BEEF-vdW run on CsYZnSe3 (space group Cmcm) finished: computed energy band gap = 2.2 eV; vs measured: band gap 2.41 eV (orthorhombic, single crystal, (010) face)
LAK run on Ti2InC (space group P63/mmc) finished: polycrystalline shear modulus G = 105 GPa, effective isotropic Young modulus Y = 249 GPa, aggregate Poisson's ratio = 0.187, C11 = 300 GPa, C12 = 64.2 GPa, C13 = 52.4 GPa
DFT-PBE run on MnNi (space group P4/mmm) finished: lattice parameter a = 2.557 Å, cell length c = 3.584 Å; vs measured: a = 2.61, c = 3.49 Å (diffraction)
DFT-PBEsol run on phenakite (beryllium silicate) finished: ε∞ = 2.91
r2SCANh run on A15 niobium-tin (space group Pm-3n) finished: atomic volume = 19 Å^3/atom; vs measured: volume 18.33 Å³/atom (diffraction)
LAK run on NaGe3P3 (space group Pmc21) finished: atomic volume = 23 Å^3/atom; vs measured: volume 22.51 Å³/atom (93 K, diffraction)
rVV10 run on B2 cesium chloride finished: atomic volume = 34 Å^3/atom; vs measured: volume 35.04 Å³/atom (diffraction)
BEEF-vdW, with its ensemble's spread run on hexagonal magnesium diboride finished: E_f = -0.1 eV atom⁻¹; vs measured: formation enthalpy -51.5 kJ/mol, or -0.178 eV/atom (calorimetry)
DFT-HSE06 run on BaV2O6·H2O (space group P212121) finished: lattice parameter a = 7.397 Å, lattice parameter b = 9.003 Å, cell length c = 10.120 Å
LAK run on spinel zinc chromite finished: lattice parameter a = 8.409 Å; vs measured: a = 8.33 Å (295 K, powder X-ray diffraction)
optB88-vdW run on OsO2 (space group P42/mnm) finished: E_f = -1.1 eV atom⁻¹; vs measured: formation enthalpy -70.4 kcal/mol (298 K)
DFT-r2SCAN run on natisite-type Li2TiGeO5 finished: cohesive energy E_coh = 5.41 eV atom⁻¹
r2SCAN+D3 run on SmPd2Al3 (space group P6/mmm) finished: longitudinal sound speed cl = 5.58 km s⁻¹, speed of sound (shear) = 3.15 km s⁻¹, Debye temperature = 401 K
r2SCAN's gap plus its shift to 300 K, by r2SCAN's harmonic phonons, and in part a learned potential's expansion of a structure that it relaxed and DFT didn't run on β-K2SO4-type barium orthosilicate, geometry: r2SCAN finished: computed energy band gap = 4.6 eV
rVV10 run on NaH3Se2O6 (sodium trihydrogen selenite) (space group P21/c) finished: lattice parameter a = 5.756 Å, lattice parameter b = 4.807 Å, cell length c = 11.669 Å, β = 118.86 °
DFT-HSE06 run on SrMgF4 (space group P21), on the r2SCAN structure finished: computed energy band gap = 9.1 eV
BEEF-vdW run on orthorhombic perovskite sodium manganese trifluoride finished: polycrystalline shear modulus G = 25.5 GPa, effective isotropic Young modulus Y = 66.9 GPa, aggregate Poisson's ratio = 0.310, C11 = 104 GPa, C12 = 39.0 GPa, C13 = 48.0 GPa
DFT-r2SCAN run on YAg2 (space group I4/mmm) finished: cohesive energy E_coh = 3.60 eV atom⁻¹
CAM-B3LYP run on Cs2SnP2Se6 (space group P21/c), on the r2SCAN+rVV10 structure finished: computed energy band gap = 5.4 eV; vs measured: band gap 2.06 eV (monoclinic)
DFT (LDA) run on NaCl-type sodium bromide finished: lattice parameter a = 5.783 Å; vs measured: a = 5.97 Å (rock-salt, 298 K)
DFT-PBEsol run on L21 Ni2VSn (remark: in its own antiferromagnetic order) finished: magnetic moment = 0.0 μB per atom
DFT-PBE run on Tl2TeBr6 (space group P4/mnc) finished: lattice parameter a = 7.590 Å, cell length c = 11.299 Å; vs measured: a = 7.468 Å (X-ray powder diffraction)
BEEF-vdW run on NaCl-type ytterbium monoselenide finished: atomic volume = 26 Å^3/atom; vs measured: volume 26.09 Å³/atom (diffraction)
DFT (LDA) run on cubic Y2O3 (space group Ia-3) finished: polycrystalline shear modulus G = 67.1 GPa, effective isotropic Young modulus Y = 177 GPa, aggregate Poisson's ratio = 0.316, C11 = 233 GPa, C12 = 123 GPa, C13 = 123 GPa; vs measured: shear modulus 67 GPa, Young's modulus 174 GPa (ceramic), Poisson's ratio 0.295 (293 K), C11 224 GPa (cubic), C12 112.4 GPa (single crystal, 295 K, Brillouin spectroscopy)
vdW-DF2 run on hexagonal close-packed magnesium (remark: without LO-TO splitting) finished: highest phonon wavenumber at q = 0 (without LO–TO splitting) = 232 cm^-1; vs measured: highest zone-centre phonon 7.23 THz (hcp, 290 K, Γ3+ mode, from force-constant fit to measured phonon data)
revPBE+D3 run on CaTi2O4-type magnesium chromite finished: bulk modulus = 191 GPa; vs measured: bulk modulus 185.4 GPa (with its pressure derivative fixed at 4, by x-ray diffraction under pressure)
rVV10 run on K2Hg(CN)4 (space group Fd-3m) finished: C33 = 23.0 GPa, C44 = 1.2 GPa, C66 = 1.2 GPa
PBE0 run on Tl-2212 (Tl-2212) (remark: in its own antiferromagnetic order) finished: magnetic moment = 0.0 μB per atom
revPBE+D3 run on Cs2In2(Te4O10)(TeO3)2 (space group P-1) finished: computed smallest direct band-gap energy Eg,dir = 3.07 eV
G₀W₀@HSE06 run on Tl6SeI4 (space group P4/mnc), on the r2SCAN+rVV10 structure finished: computed smallest direct band-gap energy Eg,dir = 2.55 eV; vs measured: band gap 1.86 eV (tetragonal, direct)
revPBE run on Cr2N (dichromium nitride) (space group P-31m) finished: lattice parameter a = 4.809 Å, cell length c = 4.511 Å; vs measured: a = 4.76, c = 4.438 Å (hexagonal)
optB86b-vdW run on rock-salt europium sulfide (space group Fm-3m) (remark: the same as without the splitting, since it is a metal in optB86b-vdW) finished: NAC-corrected ω_max at Γ = 214 cm^-1; vs measured: zone-centre LO phonon 278 cm⁻¹ (cubic, 2 K, IR measurement)